Calculated properties

trigonal La2O2Se (space group P-3m1) | GW (G0W0@PBE) | calculated bandgap energy 3.98 eV
beta-Cu2HgI4 (space group I-42m) | r²SCAN | elastic stiffness coefficient c33 24.41 GPa | elastic stiffness coefficient c44 10.74 GPa | Poisson's ratio (Voigt–Reuss–Hill average) 0.308 | aggregate compressional wave velocity V_P 2.337 km/s | aggregate shear-wave velocity V_S 1.232 km/s | θ_D from elastic constants 127.3 K
C14 TiFe2, -4.5% biaxial strain in the (0001) plane | PBEsol | electronic DOS in a window of about ±0.4 eV centered on the Fermi energy 1.196 states/eV per atom | spin polarization near the Fermi level 1.93 % | highest spin moment of any atom 0.789 Bohr magnetons | ΔE vs. the undeformed cell 70.78 meV per atom | mean in-plane normal stress in the tension-positive convention -22.63 GPa [experiment: TiFe2 (P63/mmc): ordered moment = 1.4 μB (for Fe, the largest, on the 6h site, at 4 K)]
orthorhombic CoAuSn8 (space group C222) | SevenNet-0 (machine-learned potential) | shear modulus (VRH average) 9.34 GPa | VRH Young's modulus 26.43 GPa | Poisson's ratio (Voigt–Reuss–Hill average) 0.414 | aggregate compressional wave velocity V_P 2.804 km/s | aggregate shear-wave velocity V_S 1.072 km/s | θ_D from elastic constants 124.4 K
TaVS5 (space group I4mm), at 1 GPa | PBEsol | lattice parameter a 6.249 Å | lattice parameter c 10.93 Å | ρ 3.052 g cm⁻³ | avg. NN distance r_NN 2.202 Å | shortest bond length from V to its first coordination sphere 2.148 Å | longest center-to-vertex distance in the V coordination polyhedron 2.220 Å
trigonal Al3GaN4 (space group P3m1), at 3 GPa | PBE | calculated minimum direct energy gap 3.239 eV [experiment: Al0.75Ga0.25N (alloy, wurtzite, P63mc): band gap = 5.25 eV (film, 300 K, deep-UV photoluminescence)]
hexagonal LiMg2 (space group P63/mmc), +2% uniaxial strain along [0001] | MEAM (force field) | mean atomic volume 22.0 A^3/atom
AlBNP (space group P-6m2) | rVV10 (remark: doubtful: it relaxed to a cell whose proportions differ from the given one's by over 8%) | shear modulus (VRH average) 43.33 GPa | VRH Young's modulus 108.8 GPa | elastic stiffness coefficient c11 405.6 GPa | elastic stiffness coefficient c12 138.8 GPa | elastic stiffness coefficient c13 0.34 GPa
ScInN2 (space group C2/m) | SevenNet-l3i5+D3(BJ) (machine-learned potential) | ΔE_f -0.96 eV per atom
rhombohedral NiZrO3 (space group R-3) | PBEsol | highest spin moment of any atom 1.514 Bohr magnetons
monoclinic InGa3N4 (space group Cm), -0.5% biaxial strain in the (100) plane | PBE | electron effective mass 0.10 mₑ
monoclinic Pb3Ge7 (space group Cm) | rev-vdW-DF2 (remark: doubtful: it includes the strain energy of another functional's geometry) | ΔE_f 0.19 eV per atom